Ba3AlF9 (Pnma): theory against experiment

Volume: calculated: r2SCAN 15.93 Å³/atom | expt.: 16.03 Å³/atom (diffraction)